Simulation summary

| formula | space group | case | method | remark | result | experiment |
|---|---|---|---|---|---|---|
| rubidium gold selenide (RbAuSe) | Cmcm, no. 63 | - | PBEsol | - | static dielectric constant 8.8 | - |
| LiNbO3-type magnesium titanium trioxide | R3c, no. 161 | [0001] axis strained uniaxially by -1.5% | PBEsol | without LO-TO splitting | highest zone-center phonon 784 cm⁻¹ | unstrained MgTiO3 (R-3): highest zone-centre phonon = 714 cm⁻¹ (powder, 293 K, Raman spectroscopy) |
| Ga3Bi3TeSe5 | Cm, no. 8 | - | PBEsol | - | volume 25.8 Å³ per atom | - |
| Ru-Rh compound Ru7Rh2 | P-31m, no. 162 | - | PBEsol | - | lowest optical phonon at the zone centre (negative if imaginary) 121.3 cm⁻¹; resistivity from phonons at 300 K (in the basal plane) 12.16 μΩ cm; resistivity from phonons at 300 K (along c) 14.70 μΩ cm; electron-phonon coupling constant λ 0.637; electrons' mean free path at 300 K 4.939 nm | - |
| Mg-Au compound MgAu5 | P-62m, no. 189 | - | PBEsol | - | density of states within about 0.2 eV of the Fermi level 0.278 states/eV per atom | - |
| Ge2SnSi5 | Cm | - | MACE-MPA-0 (machine-learned potential) | - | highest zone-centre vibration of the computed cell 384.5 cm⁻¹; energy of mixing from GeSi3 and GeSn3 in the Cmme structure 57.47 meV/atom | - |
| YInO3 | Pnma | +1.5% shear strain between [001] and [010] | PBEsol | - | lowest optical phonon at the zone centre (negative if imaginary) 31.37 cm⁻¹; mean electronic relative permittivity 4.664; long-wavelength refractive index (mean over directions) 2.160 | - |
| CuPN2 | I-42d | -3.6% uniaxial strain along [001] | r²SCAN | - | lowest optical phonon at the zone centre (negative if imaginary) 112.1 cm⁻¹; mean electronic relative permittivity 6.011; long-wavelength refractive index (mean over directions) 2.452; birefringence (extraordinary less ordinary index) -0.054 | - |
| indium gallium arsenide (In5GaAs6) | P-4m2, no. 115 | - | B3PW91 | - | calculated band gap 0.69 eV | - |
| V4ZnCuC2 | P-6m2 | - | PBEsol | - | calculated band gap 0.00 eV | - |
| ordered W0.5Mo0.5Si0.5Ge1.5 | Amm2, no. 38 | - | optB86b-vdW | - | density of states within about 0.2 eV of the Fermi level 0.211 states/eV per atom | - |
| LuInB2O6 | R-3, no. 148 | - | TM | - | hole mass (harmonic mean over directions) 1.543 m_e | - |
| Ba-Ca-Sn-Bi compound BaCaSnBi | Pmmm, no. 47 | - | r²SCAN | - | density of states within about 0.2 eV of the Fermi level 0.469 states/eV per atom; mean Fermi velocity 8.116 10⁵ m/s | - |
| Y2NS | R3m, no. 160 | - | PBEsol | without LO-TO splitting | highest zone-center phonon 406 cm⁻¹ | - |
| strontium magnesium zinc germanide (SrMgZn2Ge2) | P-3m1, no. 164 | (0001) in-plane biaxial strain of -0.8% | HSE06 | without LO-TO splitting | highest zone-center phonon 234 cm⁻¹ | - |
| ordered Sn0.5Ge0.5As | I-42d, no. 122 | - | vdW-DF3-opt1 | - | formation energy 0.14 eV per atom | - |
| InGa2PBi2 | I-4m2 | - | r²SCAN | metallic, and in good metals electrons carry most of the heat; the lattice part leaves out scattering by electrons, so may be too high | lowest optical phonon at the zone centre (negative if imaginary) 24.34 cm⁻¹; lattice thermal conductivity across the c axis at 300 K 3.563 W/(m K) | - |
| 1T-silicon ditelluride | P-3m1, no. 164 | uniaxially strained by +2% along [11-20], zero transverse strain | optB88-vdW | doubtful | density of states within about 0.2 eV of the Fermi level 0.504 states/eV per atom | - |
| PbLaAgSeTe2 | Cmcm, no. 63 | - | HISS+SOC | - | volume 30.1 Å³ per atom | - |
| niobium boride (Nb3B4) | Immm, no. 71 | - | HSE12s | - | lowest optical phonon at the zone centre (negative if imaginary) 206.3 cm⁻¹ | - |
| PbBi2S4 | R-3m | - | r2SCAN+rVV10+SOC | - | hole mass (harmonic mean over directions) 0.369 m_e | - |
| BaSr2Pb3SeS5 | Cm, no. 8 | - | PBEsol | - | volume 27.6 Å³ per atom | - |
| Y-Ru-Ga compound YRuGa | P-6m2, no. 187 | - | r2SCAN+SOC | - | density of states within about 0.2 eV of the Fermi level 0.617 states/eV per atom; mean Fermi velocity 5.042 10⁵ m/s | - |
| silicon monophosphide | R3m, no. 160 | 4 GPa | PET-MAD-S 1.6+D3(BJ) (machine-learned potential) | - | volume 18.4 Å³ per atom | SiP (Cmc21) at ambient pressure: volume = 20.64 Å³/atom (293 K, diffraction) |